Calculated properties

cuprostibite (Cu2Sb) by revPBE+D3 → a-axis lattice constant 3.897 Å, length of lattice vector c 6.037 Å [lab value: a = 3.99, c = 6.09 Å (Cu2Sb type)]
TaCl4 (No. 12) by rVV10 → a-axis lattice constant 11.725 Å, b-axis lattice constant 6.846 Å, length of lattice vector c 8.166 Å, crystallographic angle β 131.87 ° [lab value: a = 11.898, b = 6.775, c = 8.145 Å (diffraction cell quoted from ICSD 402406, on the paper's own axes)]
CuSCN (No. 61) by r2SCAN → a-axis lattice constant 6.618 Å, b-axis lattice constant 10.965 Å, length of lattice vector c 7.164 Å [lab value: a = 6.662, b = 10.994, c = 7.224 Å (diffraction, on the paper's own axes)]
CaNb2O6 (Pbcn) by LDA → a-axis lattice constant 14.827 Å, b-axis lattice constant 5.639 Å, length of lattice vector c 5.148 Å [lab value: a = 14.94, b = 5.73, c = 5.22 Å (single crystal, single-crystal X-ray photographs, on the paper's own axes)]
Rb2Cu2TiS4 (No. 132) by HSE06 → a-axis lattice constant 5.652 Å, length of lattice vector c 13.324 Å [lab value: a = 5.605, c = 13.154 Å (153 K, X-ray diffraction)]
yellow-phase CsSnI3 by MS2 → a-axis lattice constant 10.610 Å, b-axis lattice constant 4.790 Å, length of lattice vector c 17.928 Å [lab value: a = 10.35, b = 4.763, c = 17.684 Å (300 K, X-ray diffraction, on the paper's own axes)]
half-Heusler HoNiSb by OFR2 → a-axis lattice constant 6.254 Å [lab value: a = 6.29 Å (diffraction)]
La3LuSe6 (No. 58) by SCAN → a-axis lattice constant 14.734 Å, b-axis lattice constant 17.725 Å, length of lattice vector c 4.177 Å [lab value: a = 14.62, b = 17.574, c = 4.154 Å (193 K, diffraction, on the paper's own axes)]
LaAgSb2 (No. 129) by rVV10 → a-axis lattice constant 4.490 Å, length of lattice vector c 10.954 Å [lab value: a = 4.394, c = 10.868 Å (tetragonal layered, single crystal, 240 K, single-crystal X-ray diffraction)]
marcasite-type OsAs2 by optB86b-vdW → a-axis lattice constant 5.448 Å, b-axis lattice constant 6.225 Å, length of lattice vector c 3.033 Å [lab value: a = 5.412, b = 6.19, c = 3.013 Å (diffraction, on the paper's own axes)]
pseudowollastonite-type SrSiO3 by PBE → a-axis lattice constant 12.479 Å, b-axis lattice constant 7.230 Å, length of lattice vector c 10.979 Å [lab value: a = 12.305, b = 7.129, c = 10.861 Å (single crystal, single-crystal diffraction, on the paper's own axes)]
HgCdSBr (No. 65) by r2SCAN → a-axis lattice constant 9.650 Å, b-axis lattice constant 16.891 Å, length of lattice vector c 5.465 Å
Na (Im-3m) by BEEF-vdW → a-axis lattice constant 4.195 Å [lab value: a = 4.291 Å (bcc, 293 K)]
Cs2CdGe3S8 (No. 19) by HSE06+D3 → a-axis lattice constant 7.371 Å, b-axis lattice constant 12.079 Å, length of lattice vector c 16.964 Å [lab value: a = 7.419, b = 12.51, c = 17.084 Å (293 K, diffraction, on the paper's own axes)]
TmPt3 (No. 221) by HSEsol → a-axis lattice constant 4.011 Å [lab value: a = 4.04 Å (X-ray powder diffraction)]
graphite (C) (No. 194) by HSE06+D3 → a-axis lattice constant 2.449 Å, length of lattice vector c 6.761 Å [lab value: a = 2.46, c = 6.75 Å (graphite (A9))]